orthorhombic SiSe2 (Ibam), -1.5% uniaxial strain parallel to [100]
functional: r²SCAN+D3(BJ)
remark: doubtful: it relaxed to a cell whose proportions differ from the given one's by over 8%
hole eff. mass (directional harmonic avg.): 1.288 mₑ
energy relative to the unstrained structure: 0.117 meV per atom
uniaxial stress σ (positive in tension): -0.080 GPa

orthorhombic Co2NiCuAl4 (Amm2)
functional: PET-OMat-S (machine-learned potential)
VRH shear modulus G: 72.64 GPa
modulus of elasticity (Hill average): 188.3 GPa
Poisson's ratio from the Hill-averaged bulk and shear moduli: 0.296
polycrystalline longitudinal elastic wave velocity vl: 6.481 km s⁻¹
transverse sound velocity vt of the polycrystalline aggregate: 3.489 km s⁻¹
ΘD (elastic): 505.0 K

SrRh2O6 (P-31m)
functional: DFT-LDA
calculated electronic band gap: 0.00 eV

tetragonal NbNi2Al (P4/mmm)
functional: OFR2
calculated electronic band gap: 0.00 eV
measured: NbNi2Al (Fm-3m): band gap = 0 eV (a metal, no gap)